Computed values

Crystal, Symmetry, System, Theory, Result, experiment
tetragonal PtPd3Ni4, "I4/mmm, tetragonal", -, EAM (force field), G_Hill 53.13 GPa; Young's modulus E in the Hill approximation 144.3 GPa; c11 214.5 GPa; c12 141.3 GPa; c13 154.1 GPa; c33 201.6 GPa, -
monoclinic In3AsS3, "P21/m, monoclinic", -, PET-MAD-S 1.6 (machine-learned potential), G_Hill 23.77 GPa; Young's modulus E in the Hill approximation 62.42 GPa; Poisson's ratio from the Hill-averaged bulk and shear moduli 0.313; polycrystalline longitudinal elastic wave velocity vl 4.065 km/s; polycrystalline transverse sound velocity 2.121 km/s; ΘD (elastic) 247.9 K, -
rhombohedral BaSnO3, "R-3, rhombohedral", -, GGA-PBEsol, G_Hill 37.36 GPa; Young's modulus E in the Hill approximation 99.75 GPa; c11 187.3 GPa; c12 103.3 GPa; c13 60.43 GPa, "BaSnO3 (Pm-3m): shear modulus 99.9 GPa (ceramic, 298 K, 95% dense), Young's modulus 244 GPa (powder, ultrasonic pulse-echo)"
monoclinic Al3Se2S, "C2/m, monoclinic", C2/m ordering, PET-MAD-S 1.6 (machine-learned potential), G_Hill 36.50 GPa; Young's modulus E in the Hill approximation 92.49 GPa; highest zone-center phonon frequency of the computed cell 329.9 cm^-1; energy per atom referenced to the Immm atomic arrangement 0.348 meV atom⁻¹; Poisson's ratio from the Hill-averaged bulk and shear moduli 0.267; polycrystalline longitudinal elastic wave velocity vl 5.352 km/s, -
rhombohedral In3GaBP5, "R3m, rhombohedral", -, PET-OMat-S (machine-learned potential), G_Hill 30.06 GPa; Young's modulus E in the Hill approximation 78.45 GPa; c11 96.74 GPa; c12 51.53 GPa; c13 40.00 GPa; c33 153.9 GPa, -
cubic TiTaFeNi, "F-43m, cubic", -, MACE-MPA-0 (machine-learned potential), G_Hill 40.60 GPa; Young's modulus E in the Hill approximation 113.0 GPa; c11 212.4 GPa; c12 155.1 GPa; c44 51.26 GPa; Poisson's ratio from the Hill-averaged bulk and shear moduli 0.392, -
tetragonal CdHg4Se2Te3, "I-4m2, tetragonal", -, GGA-PBEsol, G_Hill 13.78 GPa; Young's modulus E in the Hill approximation 37.51 GPa; c11 69.61 GPa; c12 26.96 GPa; c13 39.67 GPa; c33 54.36 GPa, -
Ti6CoPd, Pm-3, -, MACE-MPA-0 (machine-learned potential), G_Hill 38.10 GPa; Young's modulus E in the Hill approximation 104.4 GPa; c11 177.2 GPa; c12 112.8 GPa; c44 42.61 GPa; Poisson's ratio from the Hill-averaged bulk and shear moduli 0.370, -
rhombohedral Y6NbSe12, "R-3, rhombohedral", -, MACE-MPA-0 (machine-learned potential), G_Hill 12.78 GPa; Young's modulus E in the Hill approximation 34.86 GPa; c11 58.63 GPa; c12 39.67 GPa; c13 30.26 GPa; c33 65.60 GPa, -
B6As5Sb, Pm, -, PET-OMat-S (machine-learned potential), G_Hill 107.1 GPa; Young's modulus E in the Hill approximation 247.2 GPa; Poisson's ratio from the Hill-averaged bulk and shear moduli 0.154; empirical-model Hv 16.18 GPa; polycrystalline longitudinal elastic wave velocity vl 7.038 km/s; polycrystalline transverse sound velocity 4.502 km/s, -
rhombohedral Co3AsO8, "R-3m, rhombohedral", -, PET-OMat-S (machine-learned potential), G_Hill 59.73 GPa; Young's modulus E in the Hill approximation 149.7 GPa; c11 158.3 GPa; c12 66.19 GPa; c13 52.08 GPa; c33 266.9 GPa, -
rhombohedral Zr4C3O, "R-3m, rhombohedral", -, SevenNet-0 (machine-learned potential), G_Hill 103.6 GPa; Young's modulus E in the Hill approximation 269.8 GPa; c11 377.5 GPa; c12 156.3 GPa; c13 157.6 GPa; c33 344.9 GPa, -